Simulation summary

According to r²SCAN, the Al₂NP (110) surface in #26 (6.0 Å thick film) has a surface energy γ of 1.0 J/m^2.
At the HSE06 level, the Ga₃AlN₂P₂ (112̄0) surface in #160 (3.5 Å thick film) (remark: doubtful: it includes the strain energy of another functional's geometry) shows a surface energy γ of 0.4 J/m^2.
According to HISS, the (101) surface of TiRu5Si4 in P4/mmm (5.8 Å film) (remark: doubtful: it includes the strain energy of another functional's geometry) has a surface energy γ of 3.0 J/m^2.
At the rMS-RPBEl level, iodine substituting for sulfur (I_S) in platinous sulfide (PtS) in #84 (substitution level 1/16) (remark: doubtful: it includes the strain energy of another functional's geometry) shows an energy of substitution of 2.3 eV.
According to HSE06, the GeSiC (100) surface in #119 (6.6 Å thick film) has a calculated energy gap of 0.0 eV.
According to HSE12+SOC, YSc₃Pt₄Ag₄ in #8 has a density of states within about 0.4 eV of the Fermi energy of 0.372 states/eV per atom.
According to r²SCAN, chlorine substituting for sulfur (Cl_S) in a sheet of strontium dithionate (SrS₂O₆) (Cl doping level: 25%) has a total magnetization of the cell of 1 μB and a largest local magnetic moment (spin contribution) of 0.172 μB.
According to vdW-DF-cx, AgCuNiSn in #40 has a density of states within about 0.4 eV of the Fermi energy of 0.444 states/eV per atom.
According to PBEsol, the (101̄0) surface plane of thallium monobromide (TlBr) in #194 (11.6 Å thick film) has an IP of 4.9 eV.
According to r²SCAN, oxygen substituting for nitrogen (O_N) (site 3 of 7) in Sc₄In₃N₇ in #44 (substitution level 1/14) has an energy of substitution of -2.3 eV.
At the HSE06 level, the (110) surface of ThSe in Pm-3m (20.4 Å film) shows a calculated energy gap of 0.0 eV. As measured, bulk ThSe (Fm-3m) has a band gap of 0 eV (a metal, no gap).
According to r2SCAN+rVV10, 1T-titanium(IV) selenide in #164 has a density of states within about 0.4 eV of the Fermi energy of 0.288 states/eV per atom.
According to r²SCAN, a neutral Zn vacancy in PtCu6Zn in P4/mmm (32-atom cell) has a density of states within about 0.4 eV of the Fermi energy of 0.294 states/eV per atom.
According to r2SCAN+D3(BJ), lithium substituting for zinc (Li_Zn) in CdZnI₄ in #115 (substitution level 1/4) has an a-axis length of 4.256 Å, a cell parameter along the c axis of 12.72 Å, an avg. dopant–NN distance (4 neighbors) of 2.720 Å and a relative change in mean atomic volume of -0.289 %.
At the PET-MAD-S 1.6 (machine-learned potential) level, HfZrSn in #129 shows a cell volume per atom of 23 Å3/atom.
According to HLE16, the Mg₂CdZn₂Se₅ (112̄0) surface in #160 (6.2 Å thick film) has a conduction band minimum below the vacuum level of 4.1 eV.
At the r²SCAN level, tungsten substituting for scandium (W_Sc) in Sc₃RuGa₃Ge₂ in #157 (substitution level 1/9) shows an energy of substitution of 3.7 eV.
At the r²SCAN level, hafnium substituting for tungsten (Hf_W) in Zr₂W₂C₃ in #166 (substitution level 1/8) shows an energy of substitution of -1.0 eV.
According to r²SCAN, the Au₃In₃Sb (101̄1) surface in #148 (13.2 Å thick film) has a workfunction of 4.3 eV.
According to PBEsol, platinum substituting for nickel (Pt_Ni) (site 2 of 3) in Ba₆Ni₅O₁₅ in #155 (substitution level 1/5) has a total magnetization of the cell of 2 μB and a largest local magnetic moment (spin contribution) of 1.458 μB.
At the vdW-DF2 level, a neutral vacancy on the tin sublattice (V_Sn) (6-fold site) in Sn₂Ge₃SiN₈ in #160 (28-atom simulation cell) shows a total magnetization of the cell of 4 μB and a largest local magnetic moment (spin contribution) of 0.548 μB.
According to HSE06, molybdenum substituting for copper (Mo_Cu) in 3R-copper(I) gallium oxide (Mo doping level: 25%) has a calculated maximum bandgap in the neighbourhood of the Fermi energy of 0.471 eV, a calculated HOMO-LUMO energy gap ΔE_HL of 0.471 eV, a total magnetization of the cell of 5 μB and a largest local magnetic moment (spin contribution) of 3.500 μB. Measurements on undoped CuGaO2 (R-3m) find a band gap of 2.55 eV (powder, optical absorption).
According to PBEsol, hafnium substituting for tantalum (Hf_Ta) in L12 TaCo₃ (substitution level 1/8) has an energy of substitution of 0.2 eV.
At the r²SCAN level, arsenic substituting for germanium (As_Ge) (next to 2 Ge and 8 Ti) in Ti₄TaGe₃ in #15 (substitution level 1/12) shows a density of states within about 0.4 eV of the Fermi energy of 0.742 states/eV per atom.